Simulation summary

1. cubic AlPtV6 (Pm-3): r2SCAN+SOC density of states within about 0.2 eV of the Fermi level 1.115 states/eV per atom
2. orthorhombic digallium pentatelluride (Cmc2_1): r2SCAN+D3(BJ) (remark: doubtful) hole mass (harmonic mean over directions) 0.496 m_e
3. Hf2RuRh (Fm-3m): MS-PBEl volume 16.8 Å³/atom
4. monoclinic Ag5YBa2S6 (C2/m), (010) biaxial strain, ε = +1%: GGA-PBEsol lowest optical phonon at the zone centre (negative if imaginary) 36.15 cm⁻¹, mean electronic relative permittivity 7.691, long-wavelength refractive index (mean over directions) 2.773
5. orthorhombic TaPb2ScO6 (Amm2): PET-MAD-S 1.6+D3(BJ) (machine-learned potential) (remark: without LO-TO splitting) highest zone-center phonon 747 cm-1 [experiment: TaPb2ScO6 (Fm-3m): highest zone-centre phonon 830 cm⁻¹ (Raman scattering)]
6. rhombohedral Mn3BeSe4 (R3m), in the BeZn3Se4 lattice: GGA-PBEsol density of states within about 0.2 eV of the Fermi level 0.504 states/eV per atom, spin polarisation near the Fermi level -22.88 %, largest spin moment on one atom 4.093 μB
7. trigonal Mg5CaSb4 (P-3m1): r²SCAN bulk modulus 45 GPa
8. RbZn2AlS4 (I-42m): GGA-PBEsol lowest optical phonon at the zone centre (negative if imaginary) 56.83 cm⁻¹, mean electronic relative permittivity 5.737, long-wavelength refractive index (mean over directions) 2.395